{"formula": "L12 Pd3Au", "sg": "Pm-3m, #221", "case": "-2% biaxial strain in the (110) plane", "xc": "PBE", "calculated band gap [eV]": 0.00}
{"formula": "Co1 Ni4 Si4 Ti3", "sg": "Pm, #6", "xc": "PBEsol", "density of states within about 0.4 eV of the Fermi level [states/eV per atom]": 0.735}
{"formula": "Mg1 Nb2 O9 Pb1 Sr2", "sg": "P-3m1, #164", "case": "at 10 GPa", "xc": "HSE06@PBE", "calculated band gap [eV]": 4.69}
{"formula": "tetragonal PbTiO3", "sg": "P4mm, #99", "case": "+1% biaxial strain in the (001) plane", "xc": "LDA", "volume [Å³ per atom]": 12.1, "measured": "unstrained PbTiO3 (P4mm): volume = 12.63 Å³/atom (diffraction)"}
{"formula": "Bi1 S1 Sc1 Te2", "sg": "R3m, #160", "xc": "PBE+D3(BJ)", "formation energy [eV per atom]": -0.88}
{"formula": "cubic CdTe", "xc": "r²SCAN", "remark": "without LO-TO splitting", "highest zone-center phonon frequency [cm⁻¹]": 136, "measured": "highest zone-centre phonon = 141 cm⁻¹ (Raman scattering)"}
{"formula": "Ga2PAs", "sg": "P-4m2", "case": "on the lattice of Al2PAs", "xc": "PET-MAD-S 1.6 (machine-learned potential)", "elastic constant C44 [GPa]": 57.04, "Poisson's ratio (Hill average)": 0.228, "longitudinal speed of sound in a polycrystal [km/s]": 5.189, "transverse speed of sound in a polycrystal [km/s]": 3.081, "elastic Debye temperature [K]": 364.1}
{"formula": "stannite Cu2CdSnSe4", "sg": "I-42m, #121", "case": "+0.5% biaxial strain in the (001) plane", "xc": "PW91", "calculated band gap [eV]": 0.00, "measured": "unstrained Cu2CdSnSe4 (tetragonal, I-42m): band gap = 0.89 eV"}
{"formula": "thiospinel LiTi2S4", "xc": "MACE-MPA-0 (machine-learned potential)", "formation energy [eV per atom]": -1.37}
{"formula": "Ge1 Ni1 Pt3 Si3", "sg": "Pm, #6", "xc": "PBEsol", "formation energy [eV per atom]": -0.64}
{"formula": "Ge1 Hf1 N8 Si4", "sg": "Pm, #6", "case": "+0.75% uniaxial strain along [010]", "xc": "MACE-MPA-0 (machine-learned potential)", "energy relative to the unstrained cell [meV/atom]": 0.694, "uniaxial stress, positive in tension [GPa]": 2.477}
{"formula": "Ge2 Mo1 Si2 W1", "sg": "Cm, #8", "xc": "r²SCAN", "volume [Å³ per atom]": 14.2}
{"formula": "Bi1 Sb1 Se1 Te2", "sg": "P21/m, #11", "xc": "PBE+D3(BJ)", "lowest optical phonon at the zone centre (negative if imaginary) [cm⁻¹]": 37.99}
{"formula": "Hf1 La1 Li1 O6 Ti1", "sg": "F-43m, #216", "xc": "r²SCAN", "remark": "doubtful", "mean electron effective mass [electron masses]": 0.67}
{"formula": "Ca1 Pb3", "sg": "Pm-3m, #221", "xc": "PBEsol", "shear modulus (Hill average) [GPa]": 18.88, "Young's modulus (Hill average) [GPa]": 49.51, "elastic constant C11 [GPa]": 62.10, "elastic constant C12 [GPa]": 34.47, "elastic constant C44 [GPa]": 23.28, "Drude plasma energy (mean over directions) [eV]": 4.618}
{"formula": "Al5 Ta1", "sg": "R-3c, #167", "case": "+1.5% uniaxial strain along [0001]", "xc": "PBEsol", "mean transverse strain [%]": -0.360}